{"compound": "CaGeIn4Se8", "space_group": "R3m", "system": "on the lattice of CaGeIn4S8", "method": "SevenNet-0 (machine-learned potential)", "remark": "doubtful: a control may not isolate what it is meant to, or may not be quite as described; without LO-TO splitting", "top optical phonon [cm-1]": 252}
{"compound": "tetragonal Hf4CN2", "space_group": "I4/mmm", "method": "PET-OMat-S (machine-learned potential)", "remark": "without LO-TO splitting", "top optical phonon [cm-1]": 642}
{"compound": "trigonal Nb2C", "space_group": "P-3m1", "system": "-3.6% [0001] uniaxial strain, lateral dimensions fixed", "method": "PBEsol", "remark": "without LO-TO splitting", "top optical phonon [cm-1]": 655}
{"compound": "1T-ZrTe2", "system": "+4.5% [1-100] uniaxial strain, lateral dimensions fixed", "method": "r2SCAN+D3(BJ)", "remark": "without LO-TO splitting", "top optical phonon [cm-1]": 207}
{"compound": "trigonal ZrMgTeO6", "space_group": "P312", "system": "+1% biaxial strain parallel to (11-20)", "method": "HSE06", "remark": "without LO-TO splitting", "top optical phonon [cm-1]": 695}
{"compound": "orthorhombic Au6VTa", "space_group": "Cmmm", "method": "PBEsol", "remark": "without LO-TO splitting", "top optical phonon [cm-1]": 186}
{"compound": "Ta2Si", "space_group": "P-3m1", "system": "-2% biaxial strain in the (10-10) plane", "method": "HSE06", "remark": "without LO-TO splitting", "top optical phonon [cm-1]": 445}
{"compound": "cubic AuSr2Sb", "space_group": "Fm-3m", "method": "PBEsol", "remark": "without LO-TO splitting", "top optical phonon [cm-1]": 121}
{"compound": "monoclinic S", "space_group": "C2/m", "experiment": "S (orthorhombic S8, Fddd): highest zone-centre phonon 470 cm⁻¹ (powder, Raman)", "method": "rVV10", "remark": "without LO-TO splitting", "top optical phonon [cm-1]": 696}
{"compound": "tetragonal CdSiBi2", "space_group": "I-42d", "system": "-1% uniaxial deformation along [100]", "method": "PET-OMat-S (machine-learned potential)", "remark": "without LO-TO splitting", "top optical phonon [cm-1]": 281}
{"compound": "TiCo2Pt", "space_group": "P4/mmm", "system": "-0.75% biaxial strain in the (001) plane", "method": "EAM (force field)", "remark": "doubtful: it relaxed to a cell whose proportions differ from the given one's by over 8%; without LO-TO splitting", "top optical phonon [cm-1]": 305}
{"compound": "rhombohedral ordered Sc0.4In0.2Al0.4N", "space_group": "R-3m", "system": "at p = 12 GPa", "method": "PBEsol", "remark": "without LO-TO splitting", "top optical phonon [cm-1]": 750}
{"compound": "rhombohedral ordered Cd0.4Zn0.6S0.2Se0.8", "space_group": "R3m", "method": "PBEsol", "remark": "without LO-TO splitting", "top optical phonon [cm-1]": 315}
{"compound": "tetragonal GaFe7", "space_group": "I4/mmm", "system": "+3% (110) biaxial strain, out-of-plane dimension fixed", "method": "PBEsol", "remark": "without LO-TO splitting", "top optical phonon [cm-1]": 278}
{"compound": "tetragonal AgCo2Y", "space_group": "P4/mmm", "system": "lattice fixed to that of ScCo2Ag", "method": "PBEsol", "remark": "without LO-TO splitting", "top optical phonon [cm-1]": 269}
{"compound": "tetragonal Cu2BeSiS4", "space_group": "I-42m", "system": "+3% (100) biaxial strain, out-of-plane dimension fixed", "method": "r2SCAN+D4", "remark": "without LO-TO splitting", "top optical phonon [cm-1]": 545}